TaSF2 (No. 123), +2% isotropic strain within the (001) plane; DFT (PBEsol); volume 19.9 Å³/atom
zinc chromium tantalum oxide (Zn2Cr2Ta2O9) (No. 5); PBE+U; volume 11.8 Å³/atom
La-Ni compound LaNi3 (No. 166), +2% [1-100] uniaxial strain; PET-OMat-S (machine-learned potential); volume 15.3 Å³/atom; vs observed: unstrained LaNi3 (R-3m): volume = 15.56 Å³/atom (diffraction)
HfPtNi2Si4 (Pm); PET-OMat-S (machine-learned potential); volume 14.7 Å³/atom
barium zirconium titanium oxide (Ba2ZrTiO6) (No. 123), -1.6% [001] uniaxial strain; DFT (PBE); volume 14.0 Å³/atom
delafossite LuAgO2; DFT-LDA; volume 14.8 Å³/atom
TiNbC2 (P4/mmm), +4.5% biaxial strain in the (001) plane; SevenNet-l3i5 (machine-learned potential); volume 11.8 Å³/atom
Ag3Sb (Pmm2); DFT (PBEsol); volume 18.9 Å³/atom; vs observed: volume = 18.69 Å³/atom (diffraction)
boron phosphide (No. 42); rev-vdW-DF2; volume 16.4 Å³/atom; vs observed: BP (F-43m): volume = 11.68 Å³/atom (diffraction)
TaS2 (C2/m); optB88-vdW; volume 19.7 Å³/atom; vs observed: TaS2 (Fmm2): volume = 35.06 Å³/atom (diffraction)
ZrOs2 (P63/mmc), +1.2% biaxial strain in the (0001) plane; r2SCAN meta-GGA; volume 16.9 Å³/atom; vs observed: unstrained ZrOs2 (P63/mmc): volume = 16.57 Å³/atom (diffraction)
Gd-Fe-Ga compound GdFeGa2 (No. 65); DFT (PBE); volume 19.1 Å³/atom
CsSnI2Br (No. 123), +0.8% isotropic strain within the (001) plane; MACE-MPA-0+D3(BJ) (machine-learned potential); volume 45.2 Å³/atom
ordered NiGe0.25Si0.75 (No. 6); DFT (PBE); volume 12.6 Å³/atom
SnGeSi4N8 (Pm), +2.4% biaxial strain in the (001) plane; PET-OMAD-S (machine-learned potential); volume 12.0 Å³/atom
W-Ta compound W3Ta5 (No. 10); r2SCAN meta-GGA; volume 17.2 Å³/atom
magnesium copper selenide (MgCu2Se2) (No. 115); DFT-LDA; volume 18.5 Å³/atom
calcium hydride fluoride (No. 216); SevenNet-l3i5 (machine-learned potential); volume 13.6 Å³/atom
iron cobalt nickel boride (FeCoNi2B4) (No. 8); MACE-MPA-0 (machine-learned potential); volume 7.9 Å³/atom
Heusler Co2FeIn (Fm-3m); DFT (PBEsol); volume 12.8 Å³/atom; vs observed: volume = 11.67 Å³/atom (diffraction)
titanium vanadium silicide (TiVSi2) (No. 65), under 4 GPa; DFT (PBE); volume 13.5 Å³/atom
CoPtSi2 (Pmm2); PET-OMat-S (machine-learned potential); volume 13.1 Å³/atom
Ru-Fe-Sn compound RuFe3Sn4 (No. 146); DFT-LDA; volume 15.5 Å³/atom
Zr3N2O3 (No. 36), +0.75% isotropic strain within the (001) plane; MACE-MPA-0 (machine-learned potential); volume 14.9 Å³/atom
LiCd2 (P6/mmm); PET-OMat-S (machine-learned potential); volume 21.3 Å³/atom
CuAl5 (P-3m1), -1.5% uniaxial strain along [0001]; optB86b-vdW; volume 15.5 Å³/atom
hafnium tungsten nitride (Hf2W5N7) (No. 12); r2SCAN meta-GGA; volume 10.6 Å³/atom
Pt (Fm-3m); DFT-LDA; volume 14.7 Å³/atom; vs observed: volume = 15.09 Å³/atom (diffraction)
SnSi2N4 (P21/m); PET-OMAD-S (machine-learned potential); volume 12.4 Å³/atom
CdAl2GeO6 (No. 146); PET-MAD-S 1.6+D3(BJ) (machine-learned potential); volume 9.6 Å³/atom
barium zirconium titanium selenide (Ba3ZrTi2Se9) (No. 99); DFT (PBEsol); volume 26.0 Å³/atom
TaSi7C8 (R3m), +2.4% uniaxial strain along [0001]; DFT (PBE); volume 11.2 Å³/atom